Simulation summary

At the r2SCAN level, Ca2NiZn3Ga4 (P-4m2) shows a Ga 4p orbital occupancy per atom of 3.0 and a centre of gravity of the occupied Ga 4p states with respect to the Fermi energy of -2.76 eV.

According to HSE06, Li3AmSb2 (P-3m1) has a theoretical band-gap energy of 0.00 eV.

According to r2SCAN+rVV10, C13H10ClNO3S (P-1) has a stiffness matrix element C11 of 21.7 GPa, a stiffness matrix element C12 of 9.2 GPa, a stiffness matrix element C13 of 8.8 GPa, a stiffness matrix element C22 of 22.5 GPa, a stiffness matrix element C23 of 11.1 GPa and a stiffness matrix element C33 of 21.4 GPa.

At the r2SCAN level, Zr4Cu2C (Fd-3m) shows a density of states at the Fermi level of 0.65 per eV per atom.

According to r2SCAN, Sc2Se3 (R-3) has an electron density-of-states effective mass of 6.6 m₀, an effective conduction band density of states (300 K) of 4.3e+20 cm⁻³, an energy separation between the two lowest conduction bands of 0.27 eV, an effective mass (holes) of 0.50 m₀, a mh* (DOS) of 0.89 m₀ and a NV (300 K) of 2.1e+19 cm⁻³.

At the r2SCAN level, PbCu(HF2)F4 (P-1) shows an average electron effective mass of 1.90 m₀.

At the r2SCAN+rVV10 level, WMoSe4 (Cmm2) (remark: elastically unstable) shows a stiffness matrix element C11 of 190 GPa, a stiffness matrix element C12 of 17.0 GPa, a stiffness matrix element C13 of 43.7 GPa, a stiffness matrix element C22 of 42.0 GPa, a stiffness matrix element C23 of 6.9 GPa and a stiffness matrix element C33 of 190 GPa.

Experimentally, NdCu3Fe4O12 (Im-3) has a volume of 10.06 Å³/atom (100 K, diffraction). At the r2SCAN+U level, A-site-ordered perovskite NdCu3Fe4O12 shows a volume of 10.2 Å^3/atom.

According to r2SCAN, PaUO5 (C2/c) has a U 5f orbital occupancy per atom of 2.6, a U 5f-band center vs. VBM (occupied states) of -2.09 eV, an O 2p orbital occupancy per atom of 4.5 and an O 2p-band center vs. VBM (occupied states) of -3.73 eV.

According to r2SCAN+rVV10 shifted to the HSE06 gap, Tl2NbBr2Cl4 (C2/m) has a theoretical onset–gap separation (E_onset − E_gap) of 0.26 eV, a direct absorption edge (α = 10 μm⁻¹) of 2.91 eV, a direct optical absorption coefficient α at λ = 589 nm of 0.024 per μm and a theoretical maximum power conversion efficiency of a 0.5 μm thick solar cell from direct absorption of 6.1 %.

At the r2SCAN level, PdAg2Au3 (P2_1/m) shows an average Bader volume of Pd of 16.1 Å3, an average Bader volume of Ag of 15.3 Å3 and an average Bader volume of Au of 18.3 Å3.

According to r2SCAN, KV2AsO8 (C2/m) has an effective electron mass in the b direction of 1.0 m₀ and an electron mass parallel to the a-axis of 11 m₀.

At the r2SCAN+rVV10 level, CeH2Cl (P-3m1) shows an E_f of -1.37 eV per atom.

According to r2SCAN+rVV10, C13H17N7O (P-1) has a theoretical band-gap energy of 3.27 eV.

According to r2SCAN, CmZr2F12 (C2/m) has a net magnetic moment of 6 μB per formula unit, a magnetization of 0.35 T and a Fermi-level spin polarization of 100 %.

According to HSE06, Na4AgF5 (Immm) has a theoretical minimum direct band gap of 4.57 eV and a bandgap calculated with spin–orbit coupling (SOC) of 3.64 eV.

At the r2SCAN + SOC level, LiCuMgS2 (Pccm) shows an energy separation of the spin-split valence bands of 0.00 meV, a VB spin-splitting coefficient α of 0.00 eV Å, a CB spin splitting of 0.00 meV and a k-linear conduction-band spin-splitting coefficient of 0.00 eV Å.

According to r2SCAN+U+rVV10, MnAu2Br6 (C2/c) has a worst-axis resistivity scaling figure of merit ρ0 × λ of 730 ×10⁻¹⁶ Ω m² and a spin polarisation of the current of -12 %.

According to r2SCAN+rVV10, Cs3NaPt2(CN)8·3H2O (C2/c) has an energy above the convex hull of 98 meV per atom, a cohesive energy of 4.97 eV per atom, a mass density of 3.68 g/cc and a ΔEf with SOC of -0.501 eV per atom.

At the r2SCAN+U level, Rb2WF6 (P-3m1) shows an electron effective mass in the ab plane of 18 m₀ and a me* along c of 7.5 m₀.

At the r2SCAN level, Ca3Ni2Pd7 (R-3m) shows a Ni 3d orbital occupancy per atom of 8.8, a centre of gravity of the occupied Ni 3d states with respect to the Fermi energy of -1.61 eV, a Pd 4d orbital occupancy per atom of 9.5 and a centre of gravity of the occupied Pd 4d states with respect to the Fermi energy of -2.91 eV.

According to r2SCAN, TiNiSi-type YPdAl has an average Bader volume of Y of 15.8 Å3, an average Bader volume of Pd of 30.5 Å3 and an average Bader volume of Al of 13.1 Å3.

According to r2SCAN+U, FeIrO4 (I4_1md) has a NN Ir–O separation of 1.93 Å and a NN Fe–O separation of 1.95 Å.

According to r2SCAN+rVV10, CsBiHgBr6 (P312) has a NN Hg–Br separation of 2.82 Å, a NN Bi–Br separation of 2.87 Å and a NN Cs–Br separation of 3.56 Å.